First-principles data

HSE predicts that InAl$_2$NAs$_2$ (space group Imm2) ((100) in-plane biaxial strain of -1.5%) has a lattice constant a of 3.911 Å, a lattice constant b of 11.18 Å, a lattice constant c of 5.282 Å, a density of 4.783 g/cm³, a mean distance to the nearest neighbour of 2.116 Å and a shortest distance from N to its first shell of neighbours of 1.855 Å.
r²SCAN predicts that wurtsalt ZnZrN$_2$ has a lattice constant a of 3.281 Å, a lattice constant c of 5.283 Å, a density of 6.225 g/cm³, a mean distance to the nearest neighbour of 2.038 Å, a shortest distance from N to its first shell of neighbours of 1.939 Å and a longest distance from N to its first shell of neighbours of 2.333 Å.
r²SCAN gives Au2In3Sn (space group P-4m2) a lattice constant a of 4.658 Å, a lattice constant c of 6.647 Å, a density of 9.866 g/cm³ and a mean distance to the nearest neighbour of 2.859 Å.
HSE gives K$_3$Ta$_2$BiO$_9$ (space group P$\bar{3}$m1) ((0001) in-plane biaxial strain of +1.5%) a lattice constant a of 5.788 Å, a lattice constant c of 6.913 Å, a density of 6.889 g/cm³, a mean distance to the nearest neighbour of 2.171 Å, a shortest distance from O to its first shell of neighbours of 1.988 Å and a longest distance from O to its first shell of neighbours of 2.091 Å.
GGA-PBEsol predicts that Al$_4$Si (space group I4/m) has a lattice constant a of 6.268 Å, a lattice constant c of 3.984 Å, a density of 2.886 g/cm³ and a mean distance to the nearest neighbour of 2.798 Å.
r²SCAN gives Hf$_2$ZrGa$_3$Al$_6$ (space group Fmmm) a lattice constant a of 5.503 Å, a lattice constant b of 9.053 Å, a lattice constant c of 16.53 Å, a density of 6.609 g/cm³, a mean distance to the nearest neighbour of 2.749 Å and a shortest distance from Al to its first shell of neighbours of 2.749 Å.
HSE gives CaHfN$_2$ (space group R$\bar{3}$m) a lattice constant a of 3.279 Å, a lattice constant c of 16.75 Å, a density of 7.878 g/cm³, a mean distance to the nearest neighbour of 2.296 Å and a mean distance from Hf to its 6 nearest neighbours of 2.235 Å.
r²SCAN gives ScAlN$_2$ (space group P4/mmm) (at a pressure of 8 GPa) a lattice constant a of 3.017 Å, a lattice constant c of 4.277 Å, a density of 4.263 g/cm³, a mean distance to the nearest neighbour of 2.133 Å, a shortest distance from Sc to its first shell of neighbours of 2.133 Å and a longest distance from Sc to its first shell of neighbours of 2.139 Å.
r²SCAN gives GaAl$_2$N$_3$ (space group I$\bar{4}$m2) (at a pressure of 6 GPa) a lattice constant a of 3.096 Å, a lattice constant c of 13.09 Å, a density of 4.388 g/cm³, a mean distance to the nearest neighbour of 1.883 Å, a shortest distance from Al to its first shell of neighbours of 1.872 Å and a longest distance from Al to its first shell of neighbours of 1.879 Å.
r²SCAN predicts that cubic cadmium selenide (space group F$\bar{4}$3m) (under uniaxial strain of -1.6% in the [111] direction) has a lattice constant a of 6.126 Å, a density of 5.530 g/cm³, a mean distance to the nearest neighbour of 2.648 Å, a shortest distance from Se to its first shell of neighbours of 2.648 Å, a longest distance from Se to its first shell of neighbours of 2.655 Å and a mean transverse strain of 0.500 %. Experiment gives unstrained CdSe (zinc blende, F-43m) a = 6.077 Å. Experiment gives unstrained CdSe (zincblende, F-43m) a density of 5.67 g/cm³.
r2SCAN+D3(BJ) predicts that monoclinic indium monoselenide (space group C2/m) has a lattice constant a of 11.73 Å, a lattice constant b of 4.104 Å, a density of 5.991 g/cm³, a mean distance to the nearest neighbour of 2.677 Å and a β of the conventional cell of 110.3 °. Experimentally, InSe (phase not stated) has a density of 5.55 g/cm³.
HSE predicts that CsPbCO$_3$F (space group P$\bar{6}$m2) ((0001) in-plane biaxial strain of +1%) has a lattice constant a of 5.497 Å, a lattice constant c of 4.968 Å, a density of 5.354 g/cm³, a mean distance to the nearest neighbour of 1.889 Å, a shortest distance from C to its first shell of neighbours of 1.283 Å and a longest distance from C to its first shell of neighbours of 1.283 Å. In the lab, unstrained CsPbCO3F (P-6m2) shows a = 5.389, c = 5.107 Å.
GGA-PBEsol predicts that CaMg$_2$Sb$_2$ (space group P$\bar{3}$m1) ((0001) in-plane biaxial strain of +3%) has a lattice constant a of 4.782 Å, a lattice constant c of 7.314 Å, a density of 3.808 g/cm³, a mean distance to the nearest neighbour of 2.974 Å, a shortest distance from Ca to its first shell of neighbours of 3.274 Å and a longest distance from Ca to its first shell of neighbours of 3.274 Å. Experimentally, unstrained CaMg2Sb2 (Al2CaSi2 type, P-3m1) has a density of 3.95 g/cm³ (direct density measurement). Experimentally, unstrained CaMg2Sb2 (P-3m1) has a = 4.66, c = 7.58 Å (diffraction).
r²SCAN gives Sr$_2$Ir$_2$GaGe (space group P4mm) a lattice constant a of 4.299 Å, a lattice constant c of 7.580 Å, a density of 8.323 g/cm³ and a mean distance to the nearest neighbour of 2.735 Å.
r²SCAN predicts that CoBiS (space group Pmn2$_1$) ((010) in-plane biaxial strain of +0.75%) has a lattice constant a of 3.715 Å, a lattice constant b of 4.950 Å, a lattice constant c of 5.999 Å, a density of 9.029 g/cm³, a mean distance to the nearest neighbour of 2.386 Å and a shortest distance from Co to its first shell of neighbours of 2.291 Å.
r²SCAN gives CsZnTlF$_4$ (space group I4mm) (under uniaxial strain of +1% in the [001] direction) a lattice constant a of 4.171 Å, a lattice constant c of 14.77 Å, a density of 6.189 g/cm³, a mean distance to the nearest neighbour of 2.260 Å, a shortest distance from Tl to its first shell of neighbours of 2.779 Å and a longest distance from Tl to its first shell of neighbours of 2.950 Å.
HSE predicts that Ra$_2$TeF$_2$ (space group I4/mmm) has a lattice constant a of 4.488 Å, a lattice constant c of 14.49 Å, a density of 7.027 g/cm³, a mean distance to the nearest neighbour of 2.945 Å and a mean distance from Te to its 20 nearest neighbours of 4.116 Å.
r²SCAN predicts that BaNi2P4 (space group Immm) has a lattice constant a of 5.805 Å, a lattice constant b of 6.389 Å, a lattice constant c of 6.624 Å, a density of 5.119 g/cm³ and a mean distance to the nearest neighbour of 2.359 Å. In experiments on BaNi2P4 (Immm), a = 6.62, b = 6.47, c = 5.785 Å (quoted from the structure determination of Keimes et al., on the paper's own axes).
r²SCAN predicts that Ag$_3$NbS$_2$TeSe (space group Cm) has a lattice constant a of 8.413 Å, a lattice constant b of 9.037 Å, a lattice constant c of 6.166 Å, a density of 4.875 g/cm³, a mean distance to the nearest neighbour of 2.472 Å and a β of the conventional cell of 93.00 °.
GGA-PBEsol predicts that cobalt monoxide (CoO) (space group R3m) has a lattice constant a of 3.138 Å, a lattice constant c of 7.434 Å, a density of 5.889 g/cm³ and a mean distance to the nearest neighbour of 1.860 Å. As measured, CoO (cubic, Fm-3m) has a density of 6.45 g/cm³ (298 K).
r²SCAN predicts that LaFe$_2$Ga$_2$ (space group I4/mmm) has a lattice constant a of 4.034 Å, a lattice constant c of 11.50 Å, a density of 6.924 g/cm³ and a mean distance to the nearest neighbour of 2.633 Å.
r²SCAN predicts that Ni$_3$Sn$_4$ (space group C2/m) (at a pressure of 15 GPa) has a lattice constant a of 11.76 Å, a lattice constant b of 3.920 Å, a lattice constant c of 5.051 Å, a density of 9.657 g/cm³, a mean distance to the nearest neighbour of 2.502 Å and a shortest distance from Ni to its first shell of neighbours of 2.454 Å. Experiment gives Ni3Sn4 (C2/m) a = 12.214, b = 4.06, c = 5.219 Å (diffraction, on the paper's own axes). Experiment gives Ni3Sn4 (C2/m) at ambient pressure a density of 8.64 g/cm³.
GGA-PBEsol predicts that PtNi5 (space group P-6m2) (+1.5% biaxial strain in the (0001) plane) has a lattice constant a of 2.604 Å, a lattice constant c of 11.95 Å, a density of 11.57 g/cm³, a mean distance to the nearest neighbour of 2.457 Å, a shortest distance from Pt to its first shell of neighbours of 2.604 Å and a longest distance from Pt to its first shell of neighbours of 2.631 Å.
r²SCAN gives HgP2 (space group Pna21) a lattice constant a of 9.870 Å, a lattice constant b of 5.443 Å, a lattice constant c of 5.152 Å, a density of 6.300 g/cm³, a mean distance to the nearest neighbour of 2.287 Å and a mean distance from P to its 2 nearest neighbours of 2.193 Å.